DFT results

| Formula | Symmetry | Case | Functional | Remark | Result | experiment |
|---|---|---|---|---|---|---|
| Ba2YNbO6 | Fm-3m | - | DFT (PBE) | - | cell volume per atom 15.4 A^3/atom | volume = 14.99 Å³/atom (diffraction) |
| ordered Ga0.4Al0.6As0.2Sb0.8 | Imm2, #44 | (100)-oriented surface, slab thickness = 4.3 Å | DFT (PBE) | - | surface formation energy 0.43 J m⁻² | - |
| TaV | Cmmm, #65 | (100)-oriented surface, slab thickness = 4.8 Å | PET-OMAD-S (machine-learned potential) | - | surface formation energy 2.59 J m⁻² | - |
| Bi3SbTe6 | Cm, #8 | freestanding sheet, 2-layer-thick film | PBE0@PBE | doubtful | valence band maximum below the vacuum level 5.54 eV | - |
| monoclinic hafnium oxide | P2_1/c, #14 | - | SCAN | - | computed largest spacing between adjacent energy levels near the Fermi level 4.515 eV; computed HOMO-LUMO gap 4.515 eV | band gap = 5.9 eV |
| SrCaRu2O6 | I-42m | - | r2SCAN meta-GGA | doubtful: it includes the strain energy of another functional's geometry | mixing enthalpy with respect to I4/mcm SrRuO3 and I4/mcm CaRuO3 -11.87 meV/atom | - |
| ordered GaP0.5As0.25Sb0.25 | R3m, #160 | (11-20)-oriented surface, slab thickness = 6.0 Å | r2SCAN meta-GGA | - | electron affinity χ 4.85 eV | - |
| CaBe2Ge2 | P4/nmm, #129 | - | PET-OMAD-S (machine-learned potential) | - | E_f -0.32 eV/atom | - |
| HfZr2TiN2 | Amm2 | (010) surface, 7.7 Å film | DFT (PBE) | - | surface formation energy 2.19 J m⁻² | - |
| zinc-blende ZnO | - | (110)-oriented surface, slab thickness = 9.8 Å | DFT (PBE) | - | valence band maximum below the vacuum level 5.96 eV | ZnO (P63mc): ionisation energy = 7.82 eV (photothreshold) |
| sodium magnesium fluoride | Pnma, #62 | (001)-oriented surface, slab thickness = 8.0 Å | PET-OMat-S (machine-learned potential) | - | surface formation energy 0.63 J m⁻² | - |
| MnCoNi2 | Pmmm, #47 | - | DFT (PBEsol) | not the ground state; doubtful | magnetization M 0.64 μ_B/atom | - |
| zinc metagermanate | C2/c, #15 | - | MACE-MPA-0 (machine-learned potential) | - | cell volume per atom 12.5 A^3/atom | - |
| cadmium germanium nitride | P3m1, #156 | (11-20)-oriented surface, slab thickness = 4.9 Å | DFT (PBEsol) | - | electron affinity χ 5.08 eV | - |
| HfSn2S5Se | P3m1 | Te substituting for Se, 1 in 4 | r2SCAN+D3(BJ) | - | substitution energy E_sub 0.84 eV | - |
| W5Mo3 | C2/m | Re substituting for Mo (next to 4 Mo and 4 W), 16.7% Re | DFT (PBEsol) | - | cell parameter a 5.446 Å; cell length b 17.79 Å; lattice parameter c 2.723 Å; mean distance between the dopant and its 8 nearest neighbours 2.720 Å; relative change in mean atomic volume -0.357 % | - |